DFT results

1. rhodochrosite (CMnO3) [R-3c, no. 167], ↑↓↑↓ spin stacking of (0001) planes: PBEsol+U (remark: doubtful: it includes the strain energy of another functional's geometry) total energy relative to the ferromagnetically initialized calculation -22.65 meV per Mn atom
2. SbAsSe2Te, sheet: GGA-PBEsol average distance from each atom to its closest neighbor 2.787 angstrom, thickness t measured between outermost atomic centres 6.698 angstrom, cell parameter a 3.950 angstrom, ⟨d⟩ from the As site to its 6 NNs 2.803 angstrom
3. ilmenite CoO3Ti: GGA-PBE maximum local spin moment 2.446 μ_B; vs experimental value: ordered moment 3.08 μB (for Co, at 1.5 K, by neutron diffraction, on a powder)
4. Ga4S2SeTe [P3m1, no. 156]: MACE-MPA-0+D3(BJ) (machine-learned potential) elastic tensor component C44 10.25 GPa
5. Rb2Mn3Ge5O14 [P1]: PBE+U volume per atom 15.1 Å³/atom
6. BaCr3Mn4O12 [R-3, no. 148]: PBE+U ΔH_f -2.09 eV/atom
7. Pt3Zn3Sn2 [Pm], +3.6% shear strain between [010] and [100]: PET-OMat-S (machine-learned potential) total energy per atom referenced to zero strain 3.432 meV per atom, shear component of the stress tensor 1.682 GPa
8. Mg4O6SnZn [P2/m, no. 10]: GGA-PBEsol cell parameter a 5.349 angstrom, cell parameter along the b axis 3.057 angstrom, unit cell dimension c 7.766 angstrom, calculated density 4.935 g cm⁻³, average distance from each atom to its closest neighbor 2.124 angstrom, angle β between the conventional lattice vectors a and c 90.87 °
9. 3R-MoS2, shear strain of +0.75% between the [0001] and [11-20] directions: PBE+D3(BJ) average distance from each atom to its closest neighbor 2.399 angstrom, d_min(Mo–first shell) 2.399 angstrom, longest center-to-vertex distance in the Mo coordination polyhedron 2.401 angstrom
10. HfO6Sr2Ti [P4/mcc, no. 124]: RPBE (remark: doubtful: it includes the strain energy of another functional's geometry) relative energy vs. I4/m ordering 7.808 meV per atom
11. Hf3CN2 [P-3m1], -1.6% biaxial strain in the (0001) plane: PET-MAD-S 1.6 (machine-learned potential) total energy per atom referenced to zero strain 8.162 meV per atom, ⟨σ_∥⟩ (tension positive) -6.977 GPa
12. BaGeO2S [P4/mmm, no. 123]: GGA-PBE calculated density 5.552 g cm⁻³, average distance from each atom to its closest neighbor 2.310 angstrom, cell parameter a 4.161 angstrom, unit cell dimension c 4.732 angstrom, ⟨d⟩ from the Ge site to its 4 NNs 2.081 angstrom
13. P6Ta5 [P63/mcm, no. 193]: PET-OMat-S (machine-learned potential) elastic tensor component C44 88.38 GPa
14. B2 MgLi [Pm-3m]: GGA-PBEsol volume per atom 20.0 Å³/atom
15. Al3As4Ga3P2 [P3m1, no. 156], shear strain of +3.38% between the [1-100] and [0001] directions: GGA-PBEsol (remark: doubtful) average electron effective mass 0.10 mₑ
16. In4P3As [Cm]: GFN1-xTB (tight binding) volume per atom 26.9 Å³/atom
17. C4Cr3Ta3 [P-3m1, no. 164], under an applied pressure of 5 GPa: MACE-MPA-0 (machine-learned potential) volume per atom 11.4 Å³/atom
18. AgPdSn8 [C222, no. 21]: GGA-PBE (remark: without LO-TO splitting) highest optical phonon frequency at Γ 147 cm⁻¹
19. WNiAl10 [P312]: GGA-PBEsol electronic density of states near the Fermi level (within about 0.4 eV) 0.481 states/eV per atom
20. FeMn5Sn2 [Amm2, no. 38]: LDA electronic density of states near the Fermi level (within about 0.2 eV) 1.101 states/eV per atom, DOS spin polarization near E_F 2.46 %, maximum local spin moment 2.118 μ_B
21. N2OSi2 [Cmc21, no. 36], +1.2% uniaxial deformation along [010]: GGA-PBE total energy per atom referenced to zero strain 1.138 meV per atom, tension-positive uniaxial stress 2.676 GPa
22. HfTi3Si8 [C222], +1% biaxial strain in the (001) plane: GGA-PBE electronic density of states near the Fermi level (within about 0.4 eV) 0.344 states/eV per atom
23. GeO8SnZr2 [Cmm2, no. 35]: HSE06@PBE calculated E_g 4.37 eV
24. Mg2O5Zn3 [Imm2, no. 44], biaxial ε_∥ = +1.2%, (010) plane: GGA-PBEsol calculated smallest direct gap 1.349 eV; vs experimental value: Zn0.6Mg0.4O (alloy, wurtzite, P63mc): optical gap 4.35 eV (film, 298 K, direct-gap plot, excitonic edge, barrier layer, optical transmittance)